First-principles data

Task: estimate the GGA-PBEsol result for monoclinic Au₅Sn (space group C2/m, No. 12).
Answer: average distance between Au and its 12 nearest neighbours 2.936 angstrom

Q: What does r²SCAN give for tetragonal WNi₂Al₃ (space group P4/mmm, No. 123)?
A: The density of states N(E) averaged over approximately EF ± 0.2 eV is 0.328 states/eV per atom, the Drude ħω_p (rms average over x, y and z) is 4.598 eV, the intraband plasma energy for polarisation parallel to the basal plane is 4.559 eV, the bare c-axis plasma frequency ωp,c is 4.676 eV, the orientation-averaged ρλ product is 14.61 10⁻¹⁶ Ω m² and the ρλ perpendicular to the c-axis is 14.68 10⁻¹⁶ Ω m².

Task: estimate the SevenNet-0 (machine-learned potential) result for VTlF3 (space group Pm-3m).
Answer: Debye temperature from elastic wave velocities 232.1 K

Task: estimate the WC result for K3NaCl4 (space group Cmmm).
Answer: theoretical Eg (direct) 4.978 eV

Task: estimate the GGA-PBEsol result for tetragonal LaRh₂B₂P (space group I4/mmm, No. 139).
Answer: bulk modulus B 158 GPa

Task: estimate the r²SCAN+D3(BJ) result for GaAl3InBAs6 (space group Cm).
Answer: atomic volume 21.8 Å³/atom

Task: estimate the SevenNet-0 (machine-learned potential) result for rhombohedral ScKTe₂ (space group R3m, No. 160).
Answer: atomic volume 36.7 Å³/atom

Task: estimate the HSE result for tetragonal ZrTi₂AlB (space group P4/mmm, No. 123).
Answer: density of states N(E) averaged over approximately EF ± 0.2 eV 0.442 states/eV per atom, polycrystalline shear modulus in the Voigt-Reuss-Hill approximation 106.0 GPa, Young's modulus (Voigt–Reuss–Hill average) 252.8 GPa, stiffness matrix element C11 320.7 GPa, stiffness matrix element C12 52.68 GPa and stiffness matrix element C13 37.46 GPa

Q: What does N12 give for orthorhombic SrS₂ (space group Immm, No. 71) (remark: without LO-TO splitting)?
A: The ω_max(Γ) is 493 cm-1.
As measured, SrS2 (C2/c) has a highest zone-centre phonon of 474 cm⁻¹ (nanostructure, Raman).

Task: estimate the HSE result for monoclinic Bi₂SO₆ (space group C2/c, No. 15).
Answer: conduction-band effective mass 0.54 m₀

Task: estimate the r²SCAN+D3(BJ) result for CaAu2Te2 (space group P-3m1).
Answer: density 8.186 g/cm^3, mean NN distance 2.789 angstrom, a-axis lattice constant 4.610 angstrom, c 7.595 angstrom and average of the 12 shortest interatomic distances from the Ca site 3.302 angstrom

Q: What does PBEsol+D3(BJ) give for orthorhombic Sr₃CaO₄ (space group Cmmm, No. 65)?
A: The theoretical band gap Eg is 3.15 eV.